DFT results

HSE03 gives a nanosheet of WSSe (isotropic in-plane strain of -1%) (remark: doubtful) an electron affinity χ of 3.17 eV. r2SCAN meta-GGA gives BiBa₂ScO₆ (Fm3̄m) (ordered, space group P4/mmm, 100% unlike pairs) (remark: doubtful) a hole eff. mass (directional harmonic avg.) of 1.195 mₑ. r2SCAN meta-GGA gives Al₃ScN₄ (Cm) a calculated E_g (direct) of 4.299 eV. DFT (PBE) gives molybdenum monophosphide (P6₃/mmc) (ε_[11̄00] = -3%, uniaxial) (remark: doubtful) a N(E_F) of 0.447 states/eV per atom. PW91 predicts that Ni₅Ge₃ (C2/c) (pressurized to 20 GPa) has a D(E) averaged from about 0.4 eV below to about 0.4 eV above E_F of 0.515 states/eV per atom. r2SCAN meta-GGA predicts that rock-salt yttrium monosulphide (Fm3̄m) has a volume of 21.1 Å3/atom. As measured, YS (Fm-3m) has a volume of 20.65 Å³/atom (diffraction). DFT (PBEsol) gives Al₂GaInSb₄ (P1) (ordered, space group P1, 50% unlike pairs) a volume of 30.4 Å3/atom. DFT (PBEsol) predicts that SnGeO₄ (P4̄2₁m) has a unit-cell edge length a of 4.597 Å, a unit-cell edge length c of 6.110 Å, a density of 6.568 g/cc and an average distance from each atom to its closest neighbor of 1.930 Å. r2SCAN meta-GGA gives wurtzite CdS (P63mc) a formation energy per atom of -0.80 eV atom⁻¹. When CdS (P63mc) is measured, the formation enthalpy is -161.9 kJ/mol, or -0.839 eV/atom (single crystal, 298 K). DFT (PBE) predicts that ScIn₃O₆ (R3) has a CBM effective mass of 0.26 mₑ. PBE+D3 gives a sheet of MgCdBr4 an electron affinity χ of 3.45 eV. DFT (PBEsol) gives cubic SrF2 (Fm-3m) (+2.4% biaxial strain in the (110) plane, other dimensions held) (remark: without LO-TO splitting) a highest optical phonon frequency at Γ of 270 cm-1. In experiments on unstrained SrF2 (fluorite, Fm-3m), the highest zone-centre phonon is 383 cm⁻¹ (300 K). r2SCAN+rVV10 gives WTi2VSe8 (Cmm2) (remark: doubtful: it includes the strain energy of another functional's geometry) a formation energy per atom of -0.80 eV atom⁻¹. DFT (PBE) predicts that δ′-niobium(III) nitride ((0001) plane strained biaxially by +2.4%) has a calculated band gap of 0.00 eV. When unstrained NbN (Fm-3m) is measured, the band gap is 0 eV (a metal, no gap). DFT-LDA predicts that WCd₂GeO₆ (R3) has a volume of 12.3 Å3/atom. PBE+D3(BJ) gives SbNbS₄ (P6̄m2) ((0001) plane strained biaxially by -1%) a volume of 19.9 Å3/atom.